Calculated properties

GGA-PBEsol run on orthorhombic MnTe₅ (Cmmm, no. 65) (remark: not the ground state) finished: unit-cell parameter a = 4.008 angstrom, b = 14.25 angstrom, c-axis length = 6.074 angstrom, crystallographic density Dx = 6.636 g cm⁻³, average nearest-neighbor distance = 2.881 angstrom
GGA-PBEsol run on orthorhombic Co₂Ni₃Al₃ (Amm2, no. 38), pressurized to 7.5 GPa finished: unit-cell parameter a = 3.689 angstrom, b = 7.297 angstrom, c-axis length = 6.433 angstrom, crystallographic density Dx = 7.190 g cm⁻³, average nearest-neighbor distance = 2.388 angstrom, shortest Ni–neighbor distance in the first coordination shell = 2.351 angstrom
r²SCAN run on Mg3Y3PtCu2 (P-62m), at 2 GPa finished: unit-cell parameter a = 7.283 angstrom, c-axis length = 4.084 angstrom, crystallographic density Dx = 5.858 g cm⁻³, average nearest-neighbor distance = 2.821 angstrom, shortest Mg–neighbor distance in the first coordination shell = 2.702 angstrom, maximum distance from Mg to its first-shell neighbors = 3.304 angstrom
r²SCAN run on scheelite-type CaWO₄, under uniaxial strain of -1.5% in the [001] direction finished: unit-cell parameter a = 5.276 angstrom, c-axis length = 11.19 angstrom, crystallographic density Dx = 6.140 g cm⁻³, average nearest-neighbor distance = 1.903 angstrom, shortest O–neighbor distance in the first coordination shell = 1.799 angstrom, maximum distance from O to its first-shell neighbors = 1.799 angstrom [expt.: unstrained CaWO4 (scheelite, I41/a): a = 5.243, c = 11.376 Å (single crystal, single-crystal X-ray diffraction), density = 6.1 g/cm³ (specific gravity)]
GGA-PBEsol run on monoclinic FeCr₂Te₄ (C2/m, no. 12) finished: unit-cell parameter a = 12.85 angstrom, b = 3.924 angstrom, c-axis length = 6.708 angstrom, crystallographic density Dx = 7.613 g cm⁻³, average nearest-neighbor distance = 2.611 angstrom, cell angle beta (conventional cell) = 120.2 ° [expt.: b = 3.927 Å (295 K, powder X-ray diffraction, on the paper's own axes)]
r²SCAN run on orthorhombic Sb₂O₂Se (Immm, no. 71) finished: unit-cell parameter a = 3.834 angstrom, b = 4.145 angstrom, c-axis length = 13.04 angstrom, crystallographic density Dx = 5.680 g cm⁻³, average nearest-neighbor distance = 2.375 angstrom, shortest Se–neighbor distance in the first coordination shell = 2.872 angstrom
r²SCAN run on monoclinic NbNi₃ (P2₁/m, no. 11) finished: unit-cell parameter a = 4.501 angstrom, b = 5.078 angstrom, c-axis length = 8.584 angstrom, crystallographic density Dx = 9.271 g cm⁻³, average nearest-neighbor distance = 2.525 angstrom, cell angle beta (conventional cell) = 100.8 °
r²SCAN run on tetragonal Ti₂RuSi₂ (P4/mbm, no. 127) finished: unit-cell parameter a = 6.157 angstrom, c-axis length = 3.835 angstrom, crystallographic density Dx = 5.780 g cm⁻³, average nearest-neighbor distance = 2.454 angstrom, shortest Ti–neighbor distance in the first coordination shell = 2.559 angstrom, maximum distance from Ti to its first-shell neighbors = 3.237 angstrom
r²SCAN run on tetragonal Ge₅Si₃ (P4̄m2, no. 115) finished: unit-cell parameter a = 3.949 angstrom, c-axis length = 11.14 angstrom, crystallographic density Dx = 4.277 g cm⁻³, average nearest-neighbor distance = 2.408 angstrom
r²SCAN run on tetragonal FeIn₂S₄ (I4̄, no. 82) finished: unit-cell parameter a = 5.579 angstrom, c-axis length = 10.99 angstrom, crystallographic density Dx = 4.016 g cm⁻³, average nearest-neighbor distance = 2.378 angstrom, shortest Fe–neighbor distance in the first coordination shell = 2.336 angstrom, maximum distance from Fe to its first-shell neighbors = 2.336 angstrom [expt.: FeIn2S4 (indite (thiospinel), Fd-3m): density = 4.588 g/cm³ (calculated from X-ray cell)]
r²SCAN run on trigonal Ba₃Au₂Zn₂P₄ (P3̄m1, no. 164), pressurized to 4 GPa finished: unit-cell parameter a = 4.246 angstrom, c-axis length = 16.22 angstrom, crystallographic density Dx = 6.954 g cm⁻³, average nearest-neighbor distance = 2.659 angstrom, shortest Ba–neighbor distance in the first coordination shell = 3.174 angstrom, maximum distance from Ba to its first-shell neighbors = 3.605 angstrom
HSE06+D3 run on rhombohedral CO₂ (R3̄c, no. 167) finished: unit-cell parameter a = 10.08 angstrom, c-axis length = 12.41 angstrom, crystallographic density Dx = 1.605 g cm⁻³, average nearest-neighbor distance = 1.162 angstrom, shortest C–neighbor distance in the first coordination shell = 1.162 angstrom, maximum distance from C to its first-shell neighbors = 1.162 angstrom [expt.: CO2 (solid, Pa-3): density = 1.56 g/cm³ (solid)]